{"compound": "Ge7C", "space_group": "P-43m", "method": "PBEsol", "atomic volume [Å³ per atom]": 19.7}
{"compound": "Mo₃P", "space_group": "I4̄2m, tetragonal", "system": "-3.6% biaxial strain in the (001) plane, other dimensions held", "method": "r2SCAN", "DOS near E_F (about ±0.4 eV) [states/eV per atom]": 0.604, "strain energy per atom [meV/atom]": 81.31, "⟨σ_∥⟩ (tension positive) [GPa]": -27.02}
{"compound": "ScGaO3", "space_group": "Cm", "system": "-2.4% biaxial strain in the (010) plane, other dimensions held", "method": "PBE", "strain energy per atom [meV/atom]": 15.09, "⟨σ_∥⟩ (tension positive) [GPa]": -9.012}
{"compound": "B₂PN", "space_group": "P4̄m2, tetragonal", "method": "GFN1-xTB (tight binding)", "lowest Γ-point phonon frequency excluding acoustic modes (imaginary reported as negative) [cm^-1]": 387.7}
{"compound": "Cd₂AuAg", "space_group": "Fm3̄m, cubic", "method": "r2SCAN", "lowest Γ-point phonon frequency excluding acoustic modes (imaginary reported as negative) [cm^-1]": 79.43}
{"compound": "ordered InP₀.₆Sb₀.₄", "space_group": "I4̄m2, tetragonal", "method": "SevenNet-0 (machine-learned potential)", "atomic volume [Å³ per atom]": 30.3}
{"compound": "Ti₃Ta₂Nb₃C₄", "space_group": "P3m1, trigonal", "method": "AM05", "DOS near E_F (about ±0.4 eV) [states/eV per atom]": 0.702}
{"compound": "InGa4BN6", "space_group": "P3m1", "method": "MACE-MPA-0 (machine-learned potential)", "remark": "without LO-TO splitting", "highest-frequency Γ mode without LO–TO splitting [cm^-1]": 1025}
{"compound": "NbP", "space_group": "I41md", "system": "+1.5% biaxial strain in the (100) plane", "method": "PBE", "remark": "without LO-TO splitting", "highest-frequency Γ mode without LO–TO splitting [cm^-1]": 377, "observed": "unstrained NbP (non-centrosymmetric body-centred tetragonal (NbAs type), I41md): highest zone-centre phonon 389.2 cm⁻¹ (single crystal, 300 K, polarized micro-Raman)"}
{"compound": "cubic LaAlO₃", "system": "-2% biaxial strain in the (001) plane", "method": "revPBE+D3(BJ)", "remark": "without LO-TO splitting", "highest-frequency Γ mode without LO–TO splitting [cm^-1]": 751}
{"compound": "AlB₃N₄", "space_group": "Pmm2, orthorhombic", "method": "SevenNet-0 (machine-learned potential)", "remark": "doubtful: it includes the strain energy of another functional's geometry", "formation energy from the elements [eV/atom]": -0.91}
{"compound": "BiPTe", "space_group": "P3m1, trigonal", "method": "optB88-vdW", "remark": "doubtful: it includes the strain energy of another functional's geometry", "formation energy from the elements [eV/atom]": 0.10}
{"compound": "InGa₂P₃", "space_group": "Cmc2₁, orthorhombic", "system": "+2% uniaxial strain along [100]", "method": "PW91", "atomic volume [Å³ per atom]": 23.2}
{"compound": "Al₃P₂As", "space_group": "Pmn2₁, orthorhombic", "method": "r2SCAN", "atomic volume [Å³ per atom]": 21.3}
{"compound": "Al₃NSb₂", "space_group": "Immm, orthorhombic", "method": "rev-vdW-DF2", "atomic volume [Å³ per atom]": 19.3}
{"compound": "Co₂CrO₅", "space_group": "Cmcm, orthorhombic", "method": "PBE+U", "largest local magnetic moment (spin contribution) [Bohr magnetons]": 2.590}